We ran GW (G₀W₀@PBE) on CaZn3O4 (P3m1) and found that its calculated E_g^dir is 2.373 eV.
When CdZnSSe (Cm) is calculated with rSCAN, the calculated band gap E_g is 1.45 eV. As measured, Cd0.5Zn0.5S0.5Se0.5 (wurtzite, P63mc) has a band gap of 2.45 eV (film, 300 K, optical transmission).
When Hg5STe4 (I4/mmm) is calculated with DFT (PBE), the V/N is 27.9 Å3/atom.
When Ga6AlP3As4 (R3m) (-3% uniaxial strain along [11-20]) is calculated with DFT (r2SCAN), the hole effective mass (harmonic mean over directions) is 0.210 m_e.
When periclase (MgO) is calculated with DFT (PBE), the V/N is 9.6 Å3/atom. Experiment gives it a volume of 9.34 Å³/atom (296 K, diffraction).
We ran DFT (PBEsol) on ZrMoSe2Te2 (Cm) (+2% uniaxial strain along [001], other dimensions held) and found that its DOS near E_F (about ±0.2 eV) is 0.566 states/eV per atom.
When GeSi2O6 (C222) is calculated with DFT (LDA) (remark: doubtful), the hole effective mass (harmonic mean over directions) is 2.803 m_e.
We ran r²SCAN+rVV10 on CdGeO2 (P4/nmm) and found that its calculated band gap E_g is 1.57 eV.